DFT results

DFT (LDA) predicts that InTe in P63/mmc has a mean atomic volume of 33.6 A^3/atom. Experiment gives InTe (Fm-3m) a volume of 29.22 Å³/atom (diffraction).

rVV10 gives GeBi2Te4 in R-3m (pressure: 8 GPa) a mean atomic volume of 29.3 A^3/atom. Experiment gives GeBi2Te4 (R-3m) at ambient pressure a volume of 29.61 Å³/atom (diffraction).

RPBE predicts that HfTi5N6 in C2/m (+1.6% equibiaxial strain in (010)) has a mean atomic volume of 10.5 A^3/atom.

DFT-PBEsol predicts that Nb2W2Mo in Cm (-1.5% biaxial strain in the (001) plane) has a mean atomic volume of 16.0 A^3/atom.

DFT (r2SCAN) predicts that Ga2Al2AsSb3 in R3m (-2.25% uniaxial strain parallel to [0001]) has a mean atomic volume of 27.1 A^3/atom.

PW91 predicts that B-type Lu2O3 has a mean atomic volume of 13.2 A^3/atom. When Lu2O3 (I213) is measured, the volume is 13.94 Å³/atom (diffraction).

DFT-PBEsol predicts that TmN in Fm-3m (remark: not the ground state) has a mean atomic volume of 13.4 A^3/atom. Measurements on it find a volume of 13.90 Å³/atom (diffraction).

PET-OMat-S (machine-learned potential) gives In2GaAl3N6 in Cm (+0.75% equibiaxial strain in (001)) a mean atomic volume of 12.6 A^3/atom.

EAM (force field) predicts that Pt4Pd in R-3m (+1.6% equibiaxial strain in (0001)) has a mean atomic volume of 15.1 A^3/atom.

PBE+U gives RbPtNiF5 in Imma a mean atomic volume of 16.0 A^3/atom.

PBE+D3(BJ) predicts that Mg2SnGeO6 in R3 has a mean atomic volume of 10.7 A^3/atom.

SevenNet-0 (machine-learned potential) predicts that B1 VC has a mean atomic volume of 9.0 A^3/atom. Measurements on it find a volume of 9.14 Å³/atom (diffraction).

DFT-PBEsol gives La2O3 in P-4m2 a mean atomic volume of 18.2 A^3/atom. As measured, La2O3 (Ia-3) has a volume of 18.62 Å³/atom (diffraction).

DFT (r2SCAN) gives TaWC2 in P4/mmm (+2.4% equibiaxial strain in (001)) a mean atomic volume of 11.2 A^3/atom.

PW91 predicts that B2 MgAu (pressure: 15 GPa) has a mean atomic volume of 15.8 A^3/atom. Measurements on MgAu (Pm-3m) at ambient pressure find a volume of 17.48 Å³/atom (diffraction).

MACE-MPA-0 (machine-learned potential) predicts that SrZn13 in Fm-3c (-2% equibiaxial strain in (001)) has a mean atomic volume of 16.1 A^3/atom. As measured, unstrained SrZn13 (Fm-3c) has a volume of 16.37 Å³/atom (diffraction).

GFN1-xTB (tight binding) predicts that ordered AlP0.5As0.5 in R3m has a mean atomic volume of 21.4 A^3/atom.

PBE+D3(BJ) predicts that NbWS4 in R3m (pressure: 1.5 GPa) has a mean atomic volume of 17.3 A^3/atom.

DFT-PBEsol predicts that YLuTa2O8 in C2 (+1% uniaxial strain parallel to [010]) has a mean atomic volume of 12.0 A^3/atom.

DFT (LDA) predicts that BaSr2Sn3O6 in C2 has a mean atomic volume of 16.7 A^3/atom.

rev-vdW-DF2 gives AlB2N3 in P3m1 a mean atomic volume of 8.8 A^3/atom.

DFT-PBEsol predicts that LuFe2Pb2 in I4/mmm has a mean atomic volume of 20.4 A^3/atom.

DFT-PBE gives YBiO2Te in I4mm a mean atomic volume of 20.1 A^3/atom.

vdW-DF-cx gives face-centered cubic Pt a mean atomic volume of 15.2 A^3/atom. In experiments on it, the volume is 15.08 Å³/atom (diffraction).